Calculated properties

We ran HSE06 on Hf2CSn in R3m and found that its near-Fermi-level density of states (DOS, window half-width ≈ 0.2 eV) is 0.282 states/eV per atom and its average v$_{F}$ is 7.795 10⁵ m/s.
We ran vdW-DF2 on the P$_{2}$Ru$_{4}$Y(001) surface in P4$_{2}$/mnm, #136 (9.4 Å film) and found that its WF is 4.2 eV.
We ran rev-vdW-DF2+SOC on Br$_{4}$Ce$_{6}$Cl$_{2}$Ge$_{3}$ in C2/m, #12 and found that its largest atomic spin magnetic moment is 0.775 Bohr magnetons, its maximum absolute m$_{orb}$ over all atomic sites is 0.665 Bohr magnetons and its mixing energy relative to Ce$_{2}$GeBr$_{2}$ and Ce$_{2}$GeCl$_{2}$ in the P$\bar{3}$m1 structure is 2.502 meV per atom.
We ran r2SCAN on Al$_{7}$NiTi$_{4}$ in Immm, #71 and found that its lattice constant a is 3.873 angstrom, its b is 7.816 angstrom and its cell length c is 12.04 angstrom.
We ran HSEsol on neutral Sn on the Ga site (SnGa) (4-fold site) in Au$_{4}$Ca$_{2}$Ga$_{3}$Sn in P$\bar{4}$m2, #115 (30-atom cell) and found that its near-Fermi-level density of states (DOS, window half-width ≈ 0.4 eV) is 0.334 states/eV per atom.
We ran PBEsol on a thin (100)-oriented layer of HfMoZr (about 8 Å thick) and found that its near-Fermi-level density of states (DOS, window half-width ≈ 0.2 eV) is 1.360 states/eV per atom.
We ran rVV10 on Br$_{6}$MnNa$_{2}$Sn in R3, #146 and found that its largest atomic spin magnetic moment is 4.380 Bohr magnetons.
When Ge$_{4}$HfPd$_{2}$Ti in P4mm, #99 is calculated with PBEsol+DMFT, the maximum dynamically screened moment of a d shell in the paramagnetic state is 0.160 Bohr magnetons, the highest instantaneous on-site magnetic moment of the d electrons is 1.630 Bohr magnetons and the mass enhancement factor is 1.079.
We ran r2SCAN on Sn at the In position (SnIn) (site 3 of 3) in In$_{3}$N$_{7}$Sc$_{4}$ in Imm2, #44 (1 in 6) and found that its theoretical widest gap in the density of states around E$_{F}$ is 1.613 eV and its theoretical energy gap between occupied and unoccupied states is 0.000 eV.
We ran r2SCAN+rVV10 on Br at the O position (BrO) (site 3 of 4) in O$_{8}$Ta$_{2}$Zn$_{3}$ in C2/c, #15 (1 in 16) and found that its substitution energy is 5.2 eV.
We ran MS-B86bl on the (010) surface of MnCO3 in P2/c (14.3 Å film) (remark: not the ground state; doubtful: it includes the strain energy of another functional's geometry) and found that its surface energy σ is 0.5 J/m^2.
Measurements on bulk Bi2Se2Te (alloy, R-3m) find a band gap of 0.25 eV (ARPES at 10-80 K). We ran rVV10 on a sheet of Bi2Se2Te in R3m (2 layers) and found that its theoretical bandgap is 0.4 eV.